Computed values

Calculations on Bi2Ge2Te5 (space group P1) (P1 order with 56% unlike pairs) with LDA (remark: doubtful: it includes the strain energy of another functional's geometry) yield a ΔEf of -0.08 eV atom⁻¹. As measured, Bi2Ge2Te5 (P-3m1) has a formation enthalpy of -210 kJ/mol (powder, 298 K, EMF of concentration cells). Calculations on Y3InS6 (space group Cmc21) (-1.5% uniaxial strain along [100]) with GGA-PBEsol yield a CBM effective mass of 0.79 m_e.